When tetragonal CuO in #131 is calculated with DFT-PBEsol, the atomic volume is 10.7 Å^3/atom. Experimentally, CuO (C2/c) has a volume of 10.13 Å³/atom (diffraction). We ran DFT-r2SCAN on tetragonal C3NbSi2 in #119 (remark: doubtful) and found that its electrical resistivity at 300 K is 136.7 micro-ohm cm. When cubic Pt3Rh in #221 is calculated with DFT-HSE06, the atomic volume is 14.7 Å^3/atom. When ZrPtGeSi in Pmn21 is calculated with DFT-r2SCAN, the atomic volume is 17.2 Å^3/atom. We ran DFT-HSE06 on orthorhombic Ca2S4Th in #65 (uniaxial strain ∥ [001]: -4.5%, transverse dimensions constant) and found that its theoretical lowest direct band-gap energy E_dir is 3.414 eV. When tetragonal PtS in #131 (under biaxial strain of -1.5% in the (100) plane) is calculated with GFN1-xTB (tight binding), the atomic volume is 18.5 Å^3/atom. Experiment gives unstrained PtS (P42/mmc) a volume of 18.36 Å³/atom (diffraction). When orthorhombic Ag2S3Si in #36 is calculated with DFT-r2SCAN, the atomic volume is 21.3 Å^3/atom. We ran DFT-r2SCAN on La2PdPt in Amm2 (on the lattice of La2PdCu) and found that its electron-phonon interaction constant lambda is 0.441 and its electron mean free path at 300 K is 6.018 nm. When triclinic F6HHfNa in #1 is calculated with DFT-HSE06, the softest optical mode frequency at q = 0 (negative if unstable) is 72.70 cm⁻¹. We ran DFT-PBEsol on RaCaPd2O6 in P3m1 and found that its heat of formation is -1.44 eV atom⁻¹. When tetragonal C2Hf3N2Zr in #123 is calculated with DFT-HSE06, the heat of formation is -1.49 eV atom⁻¹. When CsMg3ZnPAs2 in Pmm2 is calculated with DFT-PBEsol, the heat of formation is -0.57 eV atom⁻¹. When trigonal NbS8Sn3 in #164 is calculated with DFT-HSE06 (remark: doubtful: it includes the strain energy of another functional's geometry), the heat of formation is -0.52 eV atom⁻¹. When rhombohedral AsB4PSb2 in #160 (ε_[11-20] = -1%, uniaxial) is calculated with PET-OMAD-S+D3(BJ) (machine-learned potential), the softest optical mode frequency at q = 0 (negative if unstable) is 73.88 cm⁻¹. When trigonal AsIn4P2Sb in #156 is calculated with DFT (LDA), the atomic volume is 27.7 Å^3/atom. When tetragonal GeLaMn2Si in #107 is calculated with PBEsol+SOC, the magnetic moment per atom is 0.70 μB per atom. We ran DFT-HSE06 on monoclinic Li2NaO6Ta3 in #8 and found that its atomic volume is 10.1 Å^3/atom. We ran DFT-HSE06 on InYSn2 in P4/mmm and found that its atomic volume is 25.4 Å^3/atom. We ran DFT-r2SCAN on HgBeZnTe3 in P3m1 and found that its softest optical mode frequency at q = 0 (negative if unstable) is 26.51 cm⁻¹, its lattice thermal conductivity (κ_xx + κ_yy + κ_zz)/3 at 300 K is 2.246 W m-1 K-1, its κ_ph(300 K) perpendicular to the c axis is 2.682 W m-1 K-1, its κ_L along the c axis at 300 K is 1.373 W m-1 K-1 and its mean phonon thermal conductivity κ_ph at 300 K, excluding phonon-isotope scattering is 2.297 W m-1 K-1. We ran DFT (LDA) on orthorhombic AlNbO4 in #30 (uniaxial strain ∥ [100]: +2.4%, transverse dimensions constant) and found that its theoretical electronic band gap is 2.90 eV. We ran DFT-r2SCAN on monoclinic Ag2Al2SSe3 in #5 (ε_[100] = +3.6%, uniaxial) and found that its atomic volume is 23.9 Å^3/atom. We ran DFT-r2SCAN on cubic CuInSb in #216 and found that its ρ_calc is 7.501 g/cm3, its mean NN distance is 2.784 Å, its unit cell dimension a is 6.429 Å and its average nearest-neighbor distance at the 4-coordinate In site is 2.784 Å. We ran DFT-PBEsol on monoclinic I7InPbSn in #8 (remark: doubtful) and found that its electron effective mass m* is 0.66 m0. When Sn4Ge2Si3C3 in Cm is calculated with DFT-HSE06, the N(E) within ~0.4 eV of E_F is 0.086 states/eV per atom and the mixing energy relative to Ge2SiC and Sn2SiC in the P3m1 structure is 10.54 meV/atom. We ran PET-OMat-S (machine-learned potential) on LiAgAl2TeSe3 in Cm and found that its atomic volume is 25.8 Å^3/atom. When Pd2Cd5Cu in Cmmm is calculated with DFT-PBEsol, the theoretical electronic band gap is 0.00 eV. We ran DFT-HSE06 on tetragonal LaN2Ni2Sr in #115 and found that its heat of formation is -0.74 eV atom⁻¹. When trigonal B2C8HgN8 in #164 is calculated with HSE06+D3(BJ) (remark: doubtful), the harmonic mean of the directional hole effective masses is 3.112 m0. When cubic Cd3Nb in #221 is calculated with r2SCAN-L, the atomic volume is 19.8 Å^3/atom. When it is measured, the volume is 18.72 Å³/atom (diffraction). We ran DFT (LDA) on rhombohedral AlAs2Ga3P2 in #160 (under biaxial strain of +1% in the (11-20) plane) and found that its energy difference ΔE with respect to the unstrained lattice is 2.267 meV/atom and its average in-plane stress (σ_xx + σ_yy)/2 (tensile > 0) is 1.715 GPa. When tetragonal RhV8 in #139 (uniaxial strain ∥ [001]: +2.4%, transverse dimensions constant) is calculated with HSEsol, the N(E) within ~0.2 eV of E_F is 0.752 states/eV per atom, the energy difference ΔE with respect to the unstrained lattice is 8.359 meV/atom and the axial stress under uniaxial loading (tensile positive) is 8.747 GPa. When monoclinic Ca3MoO6 in #12 is calculated with DFT-PBEsol, the Debye temperature from elastic constants is 517.4 K.